ordered Mg0.5Zn0.5O (Cm) was studied in HSE06@PBE, where its calculated maximum bandgap in the neighbourhood of the Fermi energy equals 3.594 eV and its calculated occupied-unoccupied gap equals 3.594 eV. Measurements on Mg0.5Zn0.5O (alloy) find a band gap of 4.5 eV (film).
Within DFT (r2SCAN), vacancy-ordered double perovskite cesium hexaiodotellurate is found to have a calculated maximum bandgap in the neighbourhood of the Fermi energy of 1.595 eV and a calculated occupied-unoccupied gap of 1.595 eV. When it is measured, the band gap is 1.5 eV (indirect).
Within PBEsol0, a neutral O self-interstitial in spinel magnesium gallate (Fd-3m) (28-atom host supercell) is found to have a calculated maximum bandgap in the neighbourhood of the Fermi energy of 4.980 eV and a calculated occupied-unoccupied gap of 4.980 eV.
A Sb-on-Si substitution (site 2 of 2) in ordered Ge0.25Si0.75O2 (C2) (substituted fraction x = 1/6) was studied in DFT (PBEsol) (remark: doubtful), where its calculated maximum bandgap in the neighbourhood of the Fermi energy equals 2.615 eV.
Within DFT (PBEsol), a neutral Te vacancy in Mn2TeSe (R-3m) (28-atom cell) is found to have a calculated maximum bandgap in the neighbourhood of the Fermi energy of 0.315 eV and a calculated occupied-unoccupied gap of 0.000 eV. In the lab, Mn2TeSe (alloy, P63mc) shows a band gap of 2.7 eV (film, UV-visible optical transmission).
Al substituting for Zn (site 1 of 2) in MgCdZn2S4 (R3m) (1 in 8) was studied in PBE+D3(BJ), where its calculated maximum bandgap in the neighbourhood of the Fermi energy equals 1.688 eV and its calculated occupied-unoccupied gap equals 0.000 eV.
Within DFT (PBE), a neutral Si vacancy in GeSi2O6 (C2) (36-atom cell) is found to have a calculated maximum bandgap in the neighbourhood of the Fermi energy of 2.982 eV and a calculated occupied-unoccupied gap of 0.345 eV.
Within rSCAN, a Si-on-Al substitution in YAlPAs (Pmm2) (Si doping level: 25%) is found to have a calculated maximum bandgap in the neighbourhood of the Fermi energy of 0.261 eV and a calculated occupied-unoccupied gap of 0.000 eV.
Within DFT (PBE), stishovite (SiO2) (P42/mnm) is found to have a calculated maximum bandgap in the neighbourhood of the Fermi energy of 5.013 eV and a calculated occupied-unoccupied gap of 5.013 eV. Measurements on SiO2 (P42/mnm) find an optical gap of 8.75 eV (single crystal, 290 K, optical absorption threshold).
Ni substituting for Li in chalcopyrite LiInTe2 (I-42d) (1 in 8) was studied in PBEsol0 (remark: doubtful), where its calculated maximum bandgap in the neighbourhood of the Fermi energy equals 2.283 eV and its calculated occupied-unoccupied gap equals 2.283 eV. When undoped LiInTe2 (tetragonal, I-42d) is measured, the band gap is 1.5 eV (direct).
A Li-on-Zn substitution in zinc silicon nitride (ZnSiN2) (R3m) (1 in every 7, with +0.8% equibiaxial strain parallel to (0001) in the ordered crystal's frame) was studied in PBE+D4, where its calculated maximum bandgap in the neighbourhood of the Fermi energy equals 0.857 eV and its calculated occupied-unoccupied gap equals 0.000 eV.
GeSi2N4 (Pm) was studied in PBE0@PBE, where its calculated maximum bandgap in the neighbourhood of the Fermi energy equals 5.750 eV and its calculated occupied-unoccupied gap equals 5.750 eV.
Within DFT (PBE), a neutral missing Mg atom (site 2 of 3) in Mg5CdO6 (C2/m) (24-atom host supercell) is found to have a calculated maximum bandgap in the neighbourhood of the Fermi energy of 3.091 eV and a calculated occupied-unoccupied gap of 0.000 eV.
Within hybrid DFT (HSE06), an As-on-Se substitution (3-fold site) in rhombohedral bismuth(III) selenide (As doping level: 4.76%) is found to have a calculated maximum bandgap in the neighbourhood of the Fermi energy of 0.392 eV and a calculated occupied-unoccupied gap of 0.000 eV. When undoped Bi2Se3 (tetradymite, R-3m) is measured, the band gap is 0.27 eV (298 K).
Within WC, a La-on-Bi substitution (site 2 of 2) in PbBi2SnO6 (R3) (substituted fraction x = 1/8) is found to have a calculated maximum bandgap in the neighbourhood of the Fermi energy of 2.028 eV and a calculated occupied-unoccupied gap of 2.028 eV.
A neutral missing Te atom (next to 3 Bi and 3 Ge) in a sheet of GeBi2Te4 (in-plane strain εxx = εyy = +3%, 28 atoms per cell) was studied in HSE06@PBE (remark: doubtful: the step to a band edge, which was taken from another method's bands, may not hold here), where its calculated maximum bandgap in the neighbourhood of the Fermi energy equals 0.466 eV and its calculated occupied-unoccupied gap equals 0.466 eV.
V substituting for Ti in SrTiO3 (R3m) (25% V) was studied in B3LYP (remark: doubtful: the k-mesh, or the interpolation on it, may be too coarse), where its calculated maximum bandgap in the neighbourhood of the Fermi energy equals 2.180 eV, its cell spin magnetic moment equals 0.500 μ_B and its largest on-site spin moment equals 0.426 μ_B. As measured, undoped SrTiO3 (cubic perovskite, Pm-3m) has a band gap of 3.2 eV.
ordered Zn0.25Cd0.75S (P-43m) was studied in HSE06@PBE, where its calculated maximum bandgap in the neighbourhood of the Fermi energy equals 2.205 eV and its calculated occupied-unoccupied gap equals 2.205 eV.
Sb substituting for Ge (site 1 of 2) in GeSe2 (Fdd2) (16.7% Sb) was studied in DFT (PBE), where its calculated maximum bandgap in the neighbourhood of the Fermi energy equals 0.686 eV and its calculated occupied-unoccupied gap equals 0.204 eV. When undoped GeSe2 (amorphous) is measured, the optical gap is 2.24 eV (298 K, approximate).
Within DFT (r2SCAN), a S-on-N substitution (site 3 of 4) in α-germanium(IV) nitride (substituted fraction x = 1/16) is found to have a calculated maximum bandgap in the neighbourhood of the Fermi energy of 1.738 eV and a calculated occupied-unoccupied gap of 0.000 eV.
Within hybrid DFT (HSE06), thallium bismuth selenide (TlBiSe2) (R-3m) (at a (0001) biaxial strain of +1.2%, indices referred to the ordered structure's axes) is found to have a calculated maximum bandgap in the neighbourhood of the Fermi energy of 0.379 eV and a calculated occupied-unoccupied gap of 0.379 eV.
Ta substituting for Mo (site 1 of 2) in CaPbMo2O8 (I-4) (1 in 4) was studied in DFT (PBEsol), where its calculated maximum bandgap in the neighbourhood of the Fermi energy equals 1.996 eV and its calculated occupied-unoccupied gap equals 0.000 eV.
ordered HfS1.5Se0.5 (P3m1) was studied in HSE06@PBE, where its calculated maximum bandgap in the neighbourhood of the Fermi energy equals 1.347 eV and its calculated occupied-unoccupied gap equals 1.347 eV.
Within PBE+D3(BJ), neutral interstitial Cu in ordered W0.5Mo0.5Se2 (P-6m2) (+3% biaxial strain in the (0001) plane, 24-atom supercell) is found to have a calculated maximum bandgap in the neighbourhood of the Fermi energy of 0.334 eV and a calculated occupied-unoccupied gap of 0.000 eV. Experimentally, W0.5Mo0.5Se2 (monolayer, P63/mmc) has an optical gap of 1.57 eV (monolayer, 300 K, photoluminescence).